According to WC, C15 LaRu₂ (Fd3̄m, #227) has a theoretical electronic band gap of 0.00 eV. In experiments on it, the band gap is 0 eV (Laves, a metal, no gap).
According to DFT (PBEsol), a tellurium substitutional on phosphorus (TeP) (next to 4 In) in In₄AlP₅ (indium aluminum phosphide) (I4̄, #82) (1 in 15) has an a-axis length of 9.252 angstrom, a unit-cell parameter c of 5.838 angstrom, an average distance from the dopant site to its 4 nearest neighbors of 2.846 angstrom and a lattice volume change on a per-atom basis of 2.987 %.
At the DFT (LDA) level, Au substituting for Cu (site 4 of 4) in Pt2NiCu9 (P4/mmm) (5.56% Au) (remark: doubtful) shows an electronic DOS in a window of about ±0.4 eV centered on the Fermi energy of 0.442 states/eV per atom.
At the DFT (PBE) level, In2GaAlAsP3 (Pmm2) shows a shear sound speed (polycrystalline) of 2.950 km s⁻¹ and a Debye temperature from elastic constants of 337.6 K.
According to vdW-DF-cx, a (1 1 1)-oriented surface of Sr-Bi compound SrBi₃ (Pm3̄m, #221) (5.8 Å film) has a specific surface energy of 0.63 J/m².
According to DFT (PBE), a vanadium substitutional on hafnium in Hf-Fe compound HfFe₂ (Fd3̄m, #227) (1 in 8) (remark: doubtful: it includes the strain energy of another functional's geometry) has a substitution energy of 1.04 eV.
At the DFT (PBE) level, a (0 0 1)-oriented MnP-type RhGe surface (9.7 Å film) shows an electronic DOS in a window of about ±0.2 eV centered on the Fermi energy of 0.532 states/eV per atom.
According to DFT (PBE), TaVC (tantalum vanadium carbide) (P3m1, #156) has an a-axis length of 3.025 angstrom, a unit-cell parameter c of 4.743 angstrom, a mass density of 10.77 g/cm3, an average distance from each atom to its closest neighbor of 2.097 angstrom and a smallest interatomic separation of 2.056 angstrom.
At the hybrid DFT (HSE06) level, an indium substitutional on zinc (InZn) in ZnGaAlO₄ (zinc gallium aluminum oxide) (Imma, #74) (1 in 4) shows a theoretical maximum bandgap in the neighbourhood of the Fermi energy of 3.833 eV and a theoretical gap between the highest occupied and lowest unoccupied levels of 0.000 eV.
According to DFT (PBE), a gallium substitutional on cadmium (GaCd) in wurtzite CdS (P6₃mc, #186) (1 in 18) (remark: doubtful: it includes the strain energy of another functional's geometry) has a substitution energy of 0.73 eV.
At the DFT (LDA) level, B substituting for Si (site 4 of 5) in SnSi5Ge6 (Pm) (1 in 10) (remark: doubtful: it includes the strain energy of another functional's geometry) shows a substitution energy of 0.90 eV.
At the MS2 level, a (0 1 0)-oriented surface of InGaAlP₃ (indium gallium aluminum phosphide) (Cm, #8) (8.0 Å film) shows an IP of 5.73 eV.
At the DFT (PBEsol) level, ZrTiO₄ (zirconium titanium oxide) (I4̄m2, #119) shows a theoretical direct band gap of 2.544 eV. Measurements on ZrTiO4 (alloy, Pbcn) find a band gap of 3.65 eV (diffuse reflectance at room temperature).
At the DFT (LDA) level, a neutral silicon vacancy (VSi) (site 1 of 2) in HfZrSi₂O₈ (I4̄m2, #119) (36-atom cell, from the pure elements) (remark: doubtful: it includes the strain energy of another functional's geometry) shows a formation energy E_f of 15.98 eV.
At the revPBE level, InBP₂ (R3m, #160) shows an electronic DOS in a window of about ±0.2 eV centered on the Fermi energy of 0.067 states/eV per atom.
According to DFT (PBEsol), a nitrogen substitutional on oxygen (NO) in rock-salt LaO (Fm3̄m, #225) (1 in 16) has a substitution energy of 2.66 eV.
At the MACE-MPA-0 (machine-learned potential) level, Mg2Ni (I4/mcm) shows a mean atomic volume of 17.4 A^3/atom. Experimentally, Mg2Ni (P6222) has a volume of 17.25 Å³/atom (diffraction).
At the WC level, a (1 0 0)-oriented tetragonal double perovskite Sr₂GaSbO₆ surface (11.0 Å film) shows a theoretical direct band gap of 0.935 eV.
According to DFT (PBEsol), a (112̄0)-oriented surface of Ba₂N (barium nitride) (R3̄m, #166) (9.8 Å film) has a specific surface energy of 0.34 J/m².
At the DFT (PBE) level, a (0001)-oriented α-Al₂O₃ surface (R3̄c, #167) (4.4 Å film) shows a theoretical electronic band gap of 3.33 eV. In experiments on bulk Al2O3 (α, R-3c), the band gap is 8.8 eV (direct).
At the DFT (PBEsol) level, baddeleyite-type TiO₂ (P2₁/c, #14) shows an a-axis length of 4.783 angstrom, a lattice parameter b of 4.867 angstrom, a unit-cell parameter c of 5.004 angstrom, a mass density of 4.624 g/cm3, an average distance from each atom to its closest neighbor of 1.914 angstrom and a β angle of the conventional unit cell of 100.0 degrees. Experiment gives TiO2 (P21/c) a density of 4.72 g/cm³ (akaogiite).
According to PBE+D3(BJ), Sn₄SSe₅Te₂ (P3m1, #156) has an a-axis length of 3.862 angstrom and a unit-cell parameter c of 24.46 angstrom.
According to DFT (r2SCAN), AlGaN₂ (aluminum gallium nitride) (P4/mmm, #123) has a mean atomic volume of 8.9 A^3/atom.
At the r2SCAN+D3(BJ) level, a 2D sheet of PbHgSe₂ (lead mercury selenide) (R3m, #160) (1 layer) shows a cleavage energy Ecl of 0.29 J/m².
According to AM05, In₂GaSb₃ (indium gallium antimonide) (P3m1, #156) has a lowest Γ-point phonon frequency excluding acoustic modes (imaginary reported as negative) of 32.97 cm-1.
According to DFT (PBEsol), the (110) surface of Fe2Ni (Cmme) (5.8 Å film) (remark: doubtful: the cell's symmetry or starting geometry may have kept it from a lower structure) has a work function Φ of 4.42 eV.
According to DFT (PBEsol), a neutral arsenic vacancy (VAs) (site 2 of 2) in Al₅P₂As₃ (Imm2, #44) (30-atom cell) (remark: doubtful: the moment doesn't fit the electron count, so bands are partly filled on this k-mesh) has a total spin magnetic moment of the cell of 0.887 Bohr magnetons and a highest spin magnetic moment among all atomic sites of 0.038 Bohr magnetons.
At the SevenNet-0 (machine-learned potential) level, a (0 1 0)-oriented surface of Ta-Nb-W-Mo compound TaNbW₂Mo₂ (Amm2, #38) (4.5 Å film) shows a specific surface energy of 2.56 J/m².
According to DFT (PBEsol), MoSi₄C₅ (P3m1, #156) (remark: doubtful: the average over energy may be far from the value at the Fermi level itself, and can even change the other way) has an electronic DOS in a window of about ±0.4 eV centered on the Fermi energy of 0.236 states/eV per atom.
According to PBE+D3(BJ), a phosphorus substitutional on sulfur (PS) (next to 3 Ta) in MoTaS₂Se₂ (P3m1, #156) (1 in 8) has a substitution energy of 2.01 eV.
At the vdW-DF level, CoAl₂O₄ (cobalt aluminum oxide) (Fd3̄m, #227) shows a highest spin magnetic moment among all atomic sites of 2.578 Bohr magnetons. In the lab, CoAl2O4 (Fd-3m) shows an ordered moment of 2.4 μB (spinel, powder, for Co, 1.6 K, zero-field 59Co NMR with measured hyperfine coupling).
At the DFT (r2SCAN) level, a (0 1 0)-oriented surface of PbSnS₂ (lead tin sulfide) (Amm2, #38) (4.1 Å film) (remark: doubtful) shows a theoretical direct band gap of 1.716 eV.